| Compound | Symmetry | Method | Calculated band-gap energy [eV] | lab value |
|---|---|---|---|---|
| CsCrF3 | I4/mcm | HSE06 | 4.38 | - |
| C6H8N6O4 | P-1, no. 2 | HSE06 | 4.24 | - |
| ordered YTe0.5S0.5 | R-3m, no. 166 | HSE06 | 0.00 | - |
| CsInSiO4 | Imm2, no. 44 | HSE06 | 4.46 | - |
| PuO2(SeO3) | P2_1/m, no. 11 | HSE06 | 3.01 | - |
| ZnNiPuO6 | C2/c, no. 15 | HSE06 | 2.19 | - |
| ZrSnSe2S2 | Pmn2_1, no. 31 | HSE06 | 0.53 | - |
| MgAu2Sn | Pm, no. 6 | HSE06 | 0.00 | - |
| FrAuPo | Pmma | HSE06 | 1.55 | - |
| Ga(NH3)2Cl3 | C2/m, no. 12 | HSE06 | 4.85 | - |
| RuMo2Se4 | P-1, no. 2 | HSE06 | 0.91 | RuMo2Se4 (Chevrel phase, R-3): band gap = 1.3 eV |
| Rb6Zn2O5 | C2/m, no. 12 | HSE06 | 2.79 | - |
| Cd2Ge2As3P | C2 | GW (G0W0@r2SCAN) | 0.77 | - |
| SbF3 | Ama2, no. 40 | HSE06 | 5.86 | optical gap = 4.3 eV (UV-vis-NIR absorption edge) |
| Cs2HgNpCl6 | Pmmn, no. 59 | r2SCAN+rVV10 | 1.57 | - |
| ordered LiHg0.5Zn0.5F4 | C2/m, no. 12 | HSE06 | 0.00 | - |
| Cu8GeSe6 | Cc, no. 9 | r2SCAN | 0.52 | - |
| C24H24Cl6Cu2N4O8 | P-1, no. 2 | HSE06 | 3.81 | - |
| Rh3S8 | P21/c | HSE06 | 0.00 | - |
| LaAgSi | P63mc | HSE06 | 0.00 | - |
| CrCmPoO6 | P-31c, no. 163 | HSE06 | 1.69 | - |
| CrIr8 | I4/mmm, no. 139 | r2SCAN | 0.00 | - |
| Tl2HgSiSe4 | I-42m, no. 121 | GW (G0W0@r2SCAN) | 1.74 | - |
| Co4PdSe8 | F-43m | HSE06 | 0.00 | - |